Computed values

GdZr2B6 (P6/mmm); r2SCAN meta-GGA; atomic volume: 10.9 A^3/atom
barium phosphide Ba₃P₄ (Fdd2, No. 43); r2SCAN meta-GGA; atomic volume: 30.4 A^3/atom [experiment: volume = 29.74 Å³/atom (diffraction)]
Ca5Mn4O10 (C2/m); r2SCAN+U; atomic volume: 12.8 A^3/atom
potassium copper tantalum selenide K₂CuTaSe₄ (P4̄2m, No. 111); HSE06 hybrid DFT; atomic volume: 47.0 A^3/atom [experiment: K2CuTaSe4 (Fddd): volume = 28.92 Å³/atom (293 K, diffraction)]
Nb3Br8 (P3m1); r2SCAN+D4; atomic volume: 26.7 A^3/atom [experiment: Nb3Br8 (R-3m): volume = 25.64 Å³/atom (diffraction)]
Sn₂TeS₆ (P3̄1m, No. 162); DFT (PBE); atomic volume: 28.4 A^3/atom
strontium palladium germanide SrPd₂Ge (R3̄m, No. 166); r2SCAN meta-GGA; atomic volume: 19.5 A^3/atom
CoFeO₅As (C2/c, No. 15); r2SCAN+U; atomic volume: 11.9 A^3/atom
scandium niobium copper phosphide Sc₂Nb₂CuP₄ (P6̄m2, No. 187); r2SCAN meta-GGA; atomic volume: 16.4 A^3/atom
Ta₂NiSe₂S₃ (Cmcm, No. 63); r2SCAN+rVV10; atomic volume: 20.7 A^3/atom
PaIr₂Ga intermetallic (Pnma, No. 62); r2SCAN meta-GGA; atomic volume: 18.0 A^3/atom
Ca2PbCl6 (R-3m); r2SCAN+rVV10; atomic volume: 28.6 A^3/atom
yttrium niobium beryllium sulfide Y₂NbBe₄S (P3m1, No. 156); r2SCAN meta-GGA; atomic volume: 16.8 A^3/atom
Th₄U₃Tc₃ intermetallic (P6₃mc, No. 186), spin polarization neglected; r2SCAN meta-GGA; atomic volume: 24.9 A^3/atom
GaGeTe (R3̄m, No. 166); DFT (PBE); atomic volume: 31.0 A^3/atom
rubidium niobium bromide RbNbBr₃ (P6₃/mmc, No. 194); DFT (PBE); atomic volume: 31.9 A^3/atom